Simulation summary

[r2SCAN-L] Ni3Mg2As [R-3m, rhombohedral], neutral arsenic-on-nickel antisite (As_Ni), supercell size: 24 atoms: density of states N(E) averaged over approximately E_F ± 0.4 eV = 0.462 states/eV per atom
[DFT-PBEsol] NiHoGe2 [Cmcm, orthorhombic]: calculated band gap E_g = 0.0 eV
[DFT-HSE06] Nb5Te4 [I4/m], (101) surface, 3.4 Å film: work function φ = 4.4 eV
[DFT-r2SCAN] FeTaTi2 [P4/mmm, tetragonal], neutral interstitial carbon (C_i), supercell size: 32 atoms: maximum change in position of a host atom = 0.088 Å
[rVV10] GeSiS3 [P21/c]: lowest zone-centre optic mode frequency (negative when imaginary) = 52.93 cm⁻¹
[RS-DDH] Ba2SrO3 [Immm]: calculated band gap E_g = 4.2 eV
[r2SCAN+D4] K2FrAs (110) [Fm-3m, cubic], slab thickness = 11.7 Å: surface energy γ = 0.3 J m⁻²
[DFT-r2SCAN] La2PTe [R3m]: volume = 31 Å³/atom
[r2SCAN+rVV10] Zn3BeS4 (100) [I-42m, tetragonal], slab thickness = 7.8 Å: calculated minimum vertical band gap = 1.509 eV
[DFT-PBEsol] Ti3HfGe2Si6 [C2, monoclinic], arsenic at the germanium position (As_Ge) (10-fold site), 1 out of 6: density of states N(E) averaged over approximately E_F ± 0.4 eV = 0.333 states/eV per atom
[DFT-PBEsol] brownmillerite-type C2A, zirconium at the aluminum position (Zr_Al) (4-fold site), 1 out of 8: substitution energy = 1.9 eV
[DFT-r2SCAN] Ni5Ir (010) [Cm, monoclinic], slab thickness = 5.1 Å: surface energy γ = 2.5 J m⁻²
[DFT-HSE06] Pb2NaRbAs2 (11-20) [P3m1, trigonal], slab thickness = 4.3 Å: mean nearest-neighbour (NN) spacing = 2.819 Å, height difference between the highest and lowest nuclei in the film = 4.149 Å, separation of the closest pair of atoms = 2.664 Å
[HSE12] Ni4Co4Mn (100) [I4/mmm, tetragonal], slab thickness = 7.4 Å: net spin moment = 1.7 μ_B/atom
[SG4] AlMg3Ba2 [R-3m, rhombohedral], tin at the aluminum position (Sn_Al), 1 out of 4: substitution energy = -1.3 eV
[DFT-HSE06] Mg5Rh6Bi, (010) film, about 13 Å thick ({110} on the underlying cubic axes): density of states N(E) averaged over approximately E_F ± 0.2 eV = 0.304 states/eV per atom
[DFT-HSE06] Bi6Ca4O13 [Pm, monoclinic], barium at the calcium position (Ba_Ca), 1 out of 8: calculated maximum bandgap in the neighbourhood of the Fermi energy = 3.157 eV, calculated electronic gap between occupied and empty levels = 3.157 eV; vs lab value: undoped Bi6Ca4O13 (Amm2): band gap 2.82 eV (powder, diffuse reflectance)
[DFT-PBEsol] NiPt2Ta (100) [Pmmn, orthorhombic], slab thickness = 8.8 Å: surface energy γ = 2.4 J m⁻²
[DFT-HSE06] Nb2VC2, (001) film, about 11 Å thick (on the ordered crystal's own axes), with Ta for the outermost V: work function φ = 3.0 eV
[HSE03] stishovite (silicon(IV) oxide): calculated maximum bandgap in the neighbourhood of the Fermi energy = 7.364 eV, calculated electronic gap between occupied and empty levels = 7.364 eV; vs lab value: optical gap 8.75 eV (single crystal, 290 K, optical absorption threshold)
[HSE03] Pd2ZrSb (10-10) [P63/mmc, hexagonal], slab thickness = 11.5 Å (remark: doubtful: it includes the strain energy of another functional's geometry): surface energy γ = 1.5 J m⁻²
[TM] Ag2Au [Fddd, orthorhombic], palladium at the gold position (Pd_Au), 1 out of 8 (remark: doubtful: it includes the strain energy of another functional's geometry): substitution energy = -0.1 eV
[DFT-r2SCAN] monoclinic ZrO2 [P21/c], Sb substituting for Zr, 1 in 16: substitution energy = 8.1 eV
[HSE12] C40 niobium digermanide (0001), slab thickness = 13.5 Å: calculated band gap E_g = 0.0 eV; vs lab value: bulk NbGe2 (CrSi2 type, P6222): band gap 0 eV (metallic, no gap)